Calculated properties

Q: What does DFT (r2SCAN) give for HfRh4In2Si [P4/mmm] (-2% biaxial strain in the (001) plane) (remark: doubtful)?
A: The strain energy Es is 8.242 meV atom⁻¹.

Q: What does hybrid DFT (HSE06) give for Ta₃Si₄Ge₂ [C2, monoclinic]?
A: The calculated Eg is 0.00 eV.

Q: What does r²SCAN+D3(BJ) give for CFN [Pmmn, orthorhombic]?
A: The me* is 0.71 m0.

Q: What does LAK give for Bi2S3 [R-3m] (at 2 GPa)?
A: The density of states N(E) averaged over approximately EF ± 0.2 eV is 0.129 states/eV per atom.

Experimentally, unstrained NaF (Fm-3m) has a highest zone-centre phonon of 250.5 cm⁻¹.
Q: What does DFT (PBEsol) give for rock-salt NaF [Fm-3m] (+0.8% biaxial strain in the (001) plane) (remark: without LO-TO splitting)?
A: The ω_max(Γ) is 253 cm⁻¹.

Task: estimate the MACE-MPA-0 (machine-learned potential) result for Zr4GeC2Se [P-6m2] (remark: without LO-TO splitting).
Answer: ω_max(Γ) 458 cm⁻¹

Q: What does DFT-LDA give for Sr₂RhAl [R3m, rhombohedral]?
A: The formation energy is -0.44 eV atom⁻¹.

Task: estimate the DFT (PBEsol) result for SrNb₂S₆ [P3̄1m, trigonal].
Answer: minimum optical phonon frequency ω_min at the Γ point (imaginary modes negative) -107.6 cm⁻¹, onset energy of strong light absorption (abs. coeff. 10/μm) 1.124 eV, reflectance R at λ = 589 nm 38.28 %, 589 nm refractive index 3.417, Im(ñ) at 589 nm 1.624 and 193 nm refractive index 1.536

Q: What does DFT (r2SCAN) give for LaYAl2O6 [Imm2] (-0.8% uniaxial strain along [100])?
A: The average volume per atom is 10.5 Å^3/atom.

Task: estimate the hybrid DFT (HSE06) result for Hf₄CN₃ [Cmmm, orthorhombic].
Answer: calculated Eg 0.00 eV

Q: What does MACE-MPA-0 (machine-learned potential) give for Pb₂TeS [P4/mmm, tetragonal]?
A: The average volume per atom is 31.8 Å^3/atom.

Task: estimate the DFT (r2SCAN) result for MgTl₂HfTe₄ [P4/nbm, tetragonal].
Answer: me* 0.40 m0

Q: What does DFT (r2SCAN) give for Ga₃PAsSb [P3m1, trigonal] (P3m1 configuration, 8% heteroatomic pairs)?
A: The average volume per atom is 23.9 Å^3/atom.

Task: estimate the DFT (PBEsol) result for Fe₄IrRhSi₂ [P4̄m2, tetragonal].
Answer: net magnetic moment μ 1.18 Bohr magnetons per atom

Q: What does DFT (PBEsol) give for La₂RhIn₄Pb₂ [I4/mmm, tetragonal]?
A: The density of states N(E) averaged over approximately EF ± 0.2 eV is 0.437 states/eV per atom, the G_VRH is 30.58 GPa, the Young's modulus (Voigt–Reuss–Hill average) is 79.64 GPa, the elastic constant C11 is 117.7 GPa, the elastic constant C12 is 41.48 GPa and the elastic constant C13 is 38.22 GPa.

Task: estimate the mBJ result for calcium strontium orthosilicate [Cmcm, orthorhombic].
Answer: me* 0.72 m0